First-principles data

When BeSnF4 [C2] is calculated with a fit to the RPA's screening (on r²SCAN's bands), the range-separation parameter μ is 1.30 Å⁻¹. When La₄AsO₄I [Cmmm, #65] is calculated with r²SCAN+rVV10, the volumetric mass density is 6.33 g cm⁻³ and the cohesive energy is 6.44 eV per atom. When NaIrS₂ [R3̄m, #166] (temperature: 300) is calculated with Boltzmann equation in r²SCAN, the average κL at 300 K (BTE, r2SCAN) is 11.65 W/m·K, the smallest principal value of the lattice thermal conductivity tensor at 300 K calculated with the r²SCAN functional is 2.16 W/m·K, the maximum-to-minimum directional phonon thermal conductivity ratio at 300 K from the r²SCAN functional is 7.6, the average frequency-normalised phonon broadening at 300 K at the r2SCAN level is 2.0 % and the off-diagonal share of the lattice thermal conductivity at 300 K from r2SCAN Boltzmann transport is 1 %. When Th₅Sn₃ [P6₃/mcm, #193] is calculated with r²SCAN, from the Fermi surface, the mean plasma frequency is 2.68 eV. When CsBrF [P4/mmm, #123] is calculated with optB86b-vdW, the formation energy from the elements is -1.74 eV per atom. Experimentally, RbCu2VS4 (Ama2) has a band gap of 1.45 eV (optical measurement). When RbCu₂VS₄ [Ama2, #40] is calculated with r²SCAN+rVV10, the calculated minimum vertical gap between the valence and conduction bands is 1.39 eV. We ran DFT-r2SCAN on LaNiGeH [P4/nmm, #129] and found that its r2SCAN plasma frequency is 4.07 eV, its 300 K resistivity of 8-nm-wide square nanowires calculated with the r²SCAN functional is 47.9 μΩ cm, its phonon-limited resistivity at 77 K from the Ziman formula (r2SCAN) is 8.74 μΩ cm, its temperature coefficient of the phonon-limited resistivity at 300 K in r2SCAN is 0.36 % per K, its electron mean free time in the Drude model at 300 K is 6.4 fs and its r2SCAN electrical resistivity anisotropy ratio (max/min) is 2.17. We ran the Bethe-Salpeter equation (on r²SCAN's bands) on Hg2SeO2F2 [P2/c] and found that its total oscillator strength f_tot of the first bright exciton is 0.62 per nm³, its ΔEST is 604.0 meV, its lowest bright exciton oscillator strength for optimally polarised light is 1.9 per nm³, its lowest singlet exciton binding energy from the Bethe–Salpeter equation is 0.779 eV, its first bright exciton energy above S1 is 163 meV and its energy spacing from the lowest singlet exciton (S1) to the first nondark one is 0.000 meV. When KLa₃O₂N₂ [Cm, #8] is calculated with GW (G₀W₀@r²SCAN), the calculated band gap is 2.17 eV. We ran DFT-HSE06 on SrZn3Te4 [I-42m] and found that its calculated minimum vertical gap between the valence and conduction bands is 1.83 eV, its volumetric mass density is 4.86 g cm⁻³ and its energy relative to competing phases is 155 meV/atom. When KLi₅Se₃ [P3m1, #156] is calculated with r²SCAN, of the electrons alone, the optical birefringence is 0.012 and the refractive index (RI) is 2.063. We ran r²SCAN+rVV10 on Na₃Sb₂Br₉ [C2, #5] and found that its formation energy from the elements is -1.08 eV per atom. We ran r²SCAN+rVV10 on NaRaF3 [R-3c] and found that its volumetric mass density is 6.50 g cm⁻³, its energy relative to competing phases is 18 meV/atom and its cohesive energy is 4.73 eV per atom. When InF₃·3H₂O [Pc, #7] is calculated with r²SCAN+rVV10, the net spin moment is 0.00 μ_B/atom. When Cs2PtP2 [Cmcm] (temperature: 300) is calculated with Boltzmann equation in PET-MAD, on a structure that the potential relaxed and DFT didn't, the average phonon thermal conductivity at 300 K from Boltzmann transport with an ML potential is 0.51 W/m·K, the κph at 300 K along the most thermally conductive direction, from the BTE using a machine learning potential (MLP) is 0.60 W/m·K, the lowest directional lattice thermal conductivity at 300 K from the Boltzmann transport equation with a machine-learning interatomic potential is 0.37 W/m·K, the κL,max/κL,min at 300 K (MLIP, BTE) is 1.61, the average isotopically pure lattice thermal conductivity at 300 K (BTE, machine-learning potential) is 0.51 W/m·K and the phonon ⟨Γ/ω⟩ at 300 K (MLIP, BTE) is 6.3 %. We ran DFT-r2SCAN on W₄Cr [I4/m, #87] and found that its formation energy from the elements is 0.10 eV per atom.